Simulation summary

monoclinic MgHgTeSe in Cm was studied in r2SCANh, where its calculated band gap equals 1.43 eV.

Within HSE06+D3(BJ), beta-divanadium pentoxide in P21/m (+2.4% [100] uniaxial strain) is found to have a calculated band gap of 3.10 eV. In experiments on unstrained V2O5 (layered bulk V2O5, Pmmn), the optical gap is 2.35 eV (optical measurement from earlier literature).

Within r2SCAN, tetragonal YRe2Ga2C in P4/mmm (lattice fixed to that of YMn2Ga2C) is found to have a calculated band gap of 0.00 eV.

monoclinic SrO2 (strontium dioxide) in C2/c was studied in HSE06, where its calculated band gap equals 4.91 eV.

Within HSE06, Cs2NaAlF6 in Fm-3m is found to have a calculated band gap of 9.01 eV.

Within N12, SrHfO3 in Cmcm is found to have a calculated band gap of 3.15 eV. In experiments on SrHfO3 (cubic perovskite, Pm-3m), the band gap is 6.1 eV.

Within HSE06, rhombohedral Mg2SeTe in R3m is found to have a calculated band gap of 2.60 eV.

tetragonal NaAgF4 in I4/mcm was studied in MS0, where its calculated band gap equals 2.15 eV.

Within HSEsol, tetragonal SrNbNO2 in P4mm (+1.5% shear, axes [100] and [001]) is found to have a calculated band gap of 2.93 eV. In experiments on unstrained SrNbNO2 (perovskite, I4/mcm), the band gap is 1.8 eV (powder, UV-vis diffuse reflectance spectroscopy).

monoclinic Zr5Mo in C2/m was studied in r2SCAN+D3(BJ)-ATM, where its calculated band gap equals 0.00 eV.

trigonal TlCu3O2 in P-3m1 was studied in PBE0-1/3, where its calculated band gap equals 2.57 eV.

orthorhombic Ti2WSi6 in C222 was studied in N12-SX, where its calculated band gap equals 0.00 eV.

Within TASK, rhombohedral SnC (tin monocarbide) in R3m is found to have a calculated band gap of 1.30 eV.

rhombohedral Ga5PAsSb3 in R3m (-1.6% isotropic strain within the (10-10) plane) was studied in r2SCAN0+SOC, where its calculated band gap equals 0.71 eV.

Within optPBE-vdW, orthorhombic WAlS4 in Cmmm (+1.8% shear, axes [100] and [001]) is found to have a calculated band gap of 0.00 eV.

Within HISS, monoclinic Cu2CoCrO4 in C2/m is found to have a calculated band gap of 3.35 eV.

trigonal Al3As2Sb in P3m1 (-1% isotropic strain within the (0001) plane) was studied in HSE06, where its calculated band gap equals 1.23 eV.

Within HSE06, V3Nb3Pt2 in R32 is found to have a calculated band gap of 0.00 eV.

Within r2SCAN, monoclinic Cs5H3F2 in C2/m is found to have a calculated band gap of 3.26 eV.

KTaF6 in R-3m was studied in PBEsol, where its calculated band gap equals 6.24 eV.

Within r2SCAN-L, tetragonal WTi2Al in P42/mmc is found to have a calculated band gap of 0.00 eV.

monoclinic BaTa2O6 (barium metatantalate) in C2/m was studied in PBEsol, where its calculated band gap equals 3.94 eV. Measurements on BaTa2O6 (orthorhombic) find a band gap of 4.1 eV.

Within HSE06+D3(BJ), SiAs in R-3m is found to have a calculated band gap of 0.65 eV. As measured, SiAs (C2/m) has a band gap of 1.45 eV (powder, diffuse reflectance).

Within mTASK, cubic Li2PtH6 (lithium hexahydridoplatinate(IV)) in Fm-3m (+3.6% (001) biaxial strain, out-of-plane dimension fixed) is found to have a calculated band gap of 5.42 eV.